## Co3Au3InSn (space group Pmm2)
PBEsol results
density: 12.34 g/cm³
mean distance to the nearest neighbour: 2.525 Å
lattice constant a: 2.929 Å
lattice constant b: 7.510 Å
lattice constant c: 6.128 Å
mean distance from the Co site to its first shell of neighbours: 2.614 Å

## monoclinic Mg4CdPdAs4 (space group Pm)
PBEsol results
mean distance from the Pd site to its 7 nearest neighbours: 2.662 Å

## orthorhombic PdNiSi2 (space group Pmn21)
SevenNet-0 (machine-learned potential) results
remark: doubtful: it relaxed to a cell whose proportions differ from the given one's by over 8%; without LO-TO splitting
highest zone-center phonon frequency: 372 cm⁻¹

## tetragonal PbZnSnSe4 (space group I-4), uniaxially strained by +2% along [001]
r2SCAN results
energy relative to the unstrained cell: 1.006 meV/atom
uniaxial stress, positive in tension: 0.523 GPa

## rhombohedral ordered LaGa0.5Al0.5O3 (space group R-3)
r2SCAN+rVV10 results
remark: doubtful
hole mass (harmonic mean over directions): 1.655 m_e

## monoclinic IrCu5 (space group C2/m)
PBEsol results
density: 11.84 g/cm³
mean distance to the nearest neighbour: 2.518 Å
lattice constant a: 13.24 Å
lattice constant b: 2.580 Å
lattice constant c: 4.425 Å
β of the conventional cell: 108.9 °

## In3Ge2 (space group R-3m)
r2SCAN results
remark: doubtful: it includes the strain energy of another functional's geometry
formation energy: 0.29 eV per atom

## In8As5Sb3 (space group Pmm2), Pmm2 order with 54% unlike pairs
PW91 results
remark: doubtful: it includes the strain energy of another functional's geometry
formation energy: -0.19 eV per atom

## tetragonal La2CdS4 (space group I-42d)
PET-MAD-S 1.6 (machine-learned potential) results
formation energy: -1.98 eV per atom

## tetragonal SrAu2S4 (space group I41/a)
PBEsol results
volume: 22.1 Å³ per atom

## cubic ZrS2 (space group Fd-3m)
PBEsol results
remark: without LO-TO splitting
highest zone-center phonon frequency: 328 cm⁻¹
experimental value: ZrS2 (1T trigonal (phase I), P-3m1): highest zone-centre phonon 332.7 cm⁻¹ (powder, Raman scattering)

## hexagonal SnSi5 (space group P-6m2)
MACE-MPA-0 (machine-learned potential) results
volume: 22.8 Å³ per atom

## MnZnS2 (space group Cm), +1.5% biaxial strain in the (001) plane
PBE results
net magnetic moment: 0.00 μB per atom

## Li2Al (space group Cmcm)
PW91 results
bulk modulus: 36 GPa

## orthorhombic NiGe, uniaxially strained by -2.25% along [100]
PBE results
longest distance from Ge to its first shell of neighbours: 2.523 Å
mean transverse strain: 0.886 %

## Hg2Zn2S3Se (space group P3m1)
PBE results
lattice constant a: 4.075 Å
lattice constant c: 27.05 Å
density: 6.037 g/cm³
mean distance to the nearest neighbour: 2.447 Å

## hexagonal TaMn2 (space group P63/mmc), biaxially strained by +1.6% in the (0001) plane, cell otherwise fixed
LDA results
theoretical band gap: 0.00 eV

## Sc3InN4 (space group C2/m), at 6 GPa
r2SCAN results
volume: 11.5 Å³ per atom

## CdHg3Se4 (space group P-43m)
LDA results
remark: without LO-TO splitting
highest zone-center phonon frequency: 187 cm⁻¹

## MnPtBi (space group P42/mmc)
r2SCAN results
net magnetic moment: 1.55 μB per atom

## rhombohedral PbCdTe2 (space group R-3m)
PBEsol results
remark: without LO-TO splitting
highest zone-center phonon frequency: 112 cm⁻¹

## θ-Al2Cu
EAM (force field) results
volume: 15.8 Å³ per atom
experimental value: volume 14.96 Å³/atom (diffraction)

## monoclinic Zn2CdGa2GeO8 (space group Cm), uniaxial strain ∥ [010]: -1.5%, transverse dimensions constant
PBE results
remark: doubtful
hole mass (harmonic mean over directions): 2.238 m_e

## ZnHgSeTe (space group R3m)
PET-OMat-S (machine-learned potential) results
elastic constant C44: 15.59 GPa